With GLLB-SC, we obtain for Ge2SeTe [P2_1/m, No. 11] a calculated energy gap of 1.0 eV. With GGA-PBEsol, we obtain for the (100) facet of Sr2ZrTiO6 [I4/m, No. 87] (11.4 Å thick) a calculated energy gap of 2.9 eV. Calculations on BaSiGe [I4_1md, No. 109] with GGA-PBEsol yield a calculated energy gap of 0.0 eV. Calculations on Sb3As [R3m, No. 160] with AM05 yield a calculated energy gap of 0.0 eV. Calculations on a two-dimensional structure of 3R-MoSSe (4 layers thick) with GGA-PBE yield a calculated energy gap of 0.0 eV. Measurements on MoSSe (P3m1) find a band gap of 1.96 eV (film, 1 layer, 13 K, scanning tunnelling spectroscopy). Calculations on CdHgSSe [R3m] with HSE yield a calculated energy gap of 0.6 eV. With PBE0@PBE, we obtain for a (110) film of ZnSe (about 8 Å thick, with O for the outermost Se) a calculated energy gap of 2.2 eV. With HSE, we obtain for cubic cesium calcium bromide a calculated energy gap of 5.6 eV. With r²SCAN, we obtain for the (10-10) facet of SiGe [R-3m, No. 166] (4.6 Å layer with hydrogen surface passivation) a calculated energy gap of 2.3 eV. When Si0.5Ge0.5 (alloy, amorphous) is measured, the optical gap is 1.45 eV (film, hydrogenated a-Si,Ge:H, about 50 at.% Ge, glow discharge, Tauc plot). With GGA-PBE, we obtain for In3GaP2As2 [Pm, No. 6] (remark: doubtful: so small a gap may close between the k-points) a calculated energy gap of 0.1 eV. With r²SCAN+rVV10, we obtain for 3R-tungsten disulfide a calculated energy gap of 1.0 eV. In the lab, WS2 (R3m) shows an optical gap of 2.07 eV (3R). With B3LYP, we obtain for BaSrZrTiO6 [F-43m] a calculated energy gap of 4.3 eV. Calculations on Ag6AsPS8 [Pm, No. 6] with GGA-PBEsol yield a calculated energy gap of 0.5 eV. With GGA-PBE, we obtain for the (100) surface of Cs2TiBrICl4 [I4mm] (7.4 Å film) a calculated energy gap of 1.6 eV. Calculations on Ga3Al2InN6 [P31m, No. 157] with PBE+D3(BJ) yield a calculated energy gap of 2.1 eV. Calculations on a two-dimensional structure of GeBiSbTe2Se2 with HSE06@PBE yield a calculated energy gap of 1.2 eV. Calculations on the (11-20) facet of Ga2AsSb [P3m1, No. 156] (8.4 Å thick) with HSE06+D4 yield a calculated energy gap of 1.6 eV. Experimentally, bulk GaAs0.5Sb0.5 (alloy, F-43m) has a band gap of 0.81 eV. With GGA-PBE, we obtain for the (010) facet of Ga2AlP2As [Cm, No. 8] (7.8 Å thick) a calculated energy gap of 1.2 eV. With HSEsol, we obtain for the (11-20) facet of In2AsSb [P3m1, No. 156] (9.1 Å thick) a calculated energy gap of 1.4 eV. Experimentally, InAs0.50Sb0.50 (alloy, zinc blende, F-43m) has a band gap of 0.11 eV (film, 5 K, magneto-infrared transmission). With DFT-LDA, we obtain for cristobalite silica [P4_12_12, No. 92] a calculated energy gap of 5.5 eV. In the lab, SiO2 (α-quartz, P3121) shows a band gap of 8.9 eV. Calculations on Pb2SnS2Te [P3m1, No. 156] with HSE03 yield a calculated energy gap of 0.5 eV. Calculations on NbWS2Se2 [Cm, No. 8] with r²SCAN+rVV10 yield a calculated energy gap of 0.0 eV. Calculations on 2H-molybdenum ditelluride with HSE06@PBE yield a calculated energy gap of 1.1 eV. In the lab, it shows a band gap of 1.0 eV (2H). With WC, we obtain for YAlSc4In2N8 [C2/m, No. 12] a calculated energy gap of 1.1 eV.